compound & space group & case & measured & functional & remark & result \\
\hline
hcp titanium & - & biaxially strained by +2.4% in the (0001) plane, cell otherwise fixed & - & DFT-PBE & - & density of states within about 0.2 eV of the Fermi level 1.131 states/eV per atom; energy relative to the unstrained cell 11.09 meV/atom; mean in-plane stress, positive in tension 5.724 GPa \\
bismuth phosphide & P-6m2, No. 187 & - & - & DFT-PBEsol & - & density 8.237 g/cm³; mean distance to the nearest neighbour 2.910 Å; lattice constant a 3.870 Å; lattice constant c 3.730 Å; shortest distance from Bi to another atom 2.910 Å \\
GeCo & Pm-3m, No. 221 & (111)-layered antiferromagnetic order & - & DFT (r2SCAN) & doubtful & density of states within about 0.4 eV of the Fermi level 1.019 states/eV per atom \\
polar orthorhombic zirconium oxide & - & - & volume 11.28 Å³/atom (diffraction) & LAK & - & volume 11.7 Å³ per atom \\
NiAs-type nickel bismuthide & - & uniaxial [0001] strain of -2% & - & DFT-PBEsol & - & volume 18.8 Å³ per atom \\
cadmium manganese selenide (Cd4MnSe5) & R3m, No. 160 & - & - & DFT-PBEsol & - & formation energy -0.49 eV per atom \\
titanium zirconium sulfide (TiZrS4) & P3m1, No. 156 & uniaxial [11-20] strain of -1.5% & - & WC & doubtful: the gap is so narrow that the bands may be inverted & hole mass (harmonic mean over directions) 0.309 m_e \\
CsCl-type BePd & - & - & volume 11.13 Å³/atom (diffraction) & DFT-PBE & - & volume 11.3 Å³ per atom \\